Zr2Co (I4/mcm): calculated and measured properties

### Lattice constant c
| source | value | notes |
|---|---|---|
| r²SCANh | 5.71 Å | calculated |
| BLYP | 5.671 Å | calculated |
| revPBE | 5.57 Å | calculated |
| r²SCAN0 | 5.839 Å | calculated |
| r²SCAN | 5.566 Å | calculated |
| BEEF-vdW | 5.532 Å | calculated |
| HSE06+D3 | 5.616 Å | calculated |
| RPBE | 5.59 Å | calculated |
| HSE | 5.755 Å | calculated |
| PBE+D3 | 5.396 Å | calculated |
| GGA-PBE | 5.521 Å | calculated |
| DFT-LDA | 5.323 Å | calculated |
| GGA-PBEsol | 5.402 Å | calculated |
| PBE0 | 5.772 Å | calculated |
| lab | 5.477 Å | tetragonal, X-ray diffraction |
| lab | 5.514 Å | 303 K, powder XRD |
| lab | 5.509 Å | polycrystal, powder XRD |

### Formation energy
| source | value | notes |
|---|---|---|
| PBE0 | -0.138 eV/atom | calculated |
| RPA@r²SCAN | -0.207 eV/atom | calculated |
| PBE+D3 | -0.285 eV/atom | calculated |
| r²SCAN | -0.166 eV/atom | calculated |
| SCAN+rVV10 | -0.248 eV/atom | calculated |
| GGA-PBEsol | -0.285 eV/atom | calculated |
| GGA-PBE | -0.269 eV/atom | calculated |
| HSEsol | -0.123 eV/atom | calculated |
| DFT-LDA | -0.327 eV/atom | calculated |
| mBEEF | -0.258 eV/atom | calculated |
| vdW-DF3-opt2 | -0.296 eV/atom | calculated |
| HSE06+D3 | -0.125 eV/atom | calculated |
| r²SCANh | -0.132 eV/atom | calculated |
| HSE | -0.041 eV/atom | calculated |
| lab | -79.3 kJ/mol, or -0.274 eV per atom | formation enthalpy, by direct synthesis calorimetry |

### Lattice constant a
| source | value | notes |
|---|---|---|
| r²SCAN+D3 | 6.284 Å | calculated |
| DFT-LDA | 6.206 Å | calculated |
| GGA-PBEsol | 6.26 Å | calculated |
| r²SCAN+D4 | 6.307 Å | calculated |
| r²SCAN+rVV10 | 6.299 Å | calculated |
| GGA-PBE | 6.329 Å | calculated |
| PBE0 | 6.35 Å | calculated |
| rev-vdW-DF2 | 6.284 Å | calculated |
| HSE | 6.346 Å | calculated |
| vdW-DF2 | 6.43 Å | calculated |
| B3LYP | 6.367 Å | calculated |
| r²SCAN | 6.296 Å | calculated |
| r²SCANh | 6.34 Å | calculated |
| BLYP | 6.374 Å | calculated |
| lab | 6.364 Å | diffraction |
| lab | 6.36 Å | 303 K, powder XRD |
| lab | 6.366 Å | tetragonal, X-ray diffraction |

### Transverse speed of sound
| source | value | notes |
|---|---|---|
| r²SCAN | 1.98 km/s | calculated |
| lab | 1.736 km/s | tetragonal CuAl2-type, 300 K, ultrasonic sound velocity |

### Thermal expansion at 300 K
| source | value | notes |
|---|---|---|
| PBEsol, quasi-harmonic to first order | 8.1 10⁻⁶/K | calculated |
| a learned potential, quasi-harmonic to first order, on a structure that the potential relaxed and DFT didn't | 5.9 10⁻⁶/K | calculated |
| GGA-PBEsol | 8.4 10⁻⁶/K | calculated |
| lab | 10.3 10⁻⁶/K | 303 to 573 K, high-temperature powder XRD |

### Debye temperature
| source | value | notes |
|---|---|---|
| r²SCAN | 251 K | calculated |
| lab | 260 K | polycrystal, calorimetric, T^3 term of low-temperature specific heat at 9 T |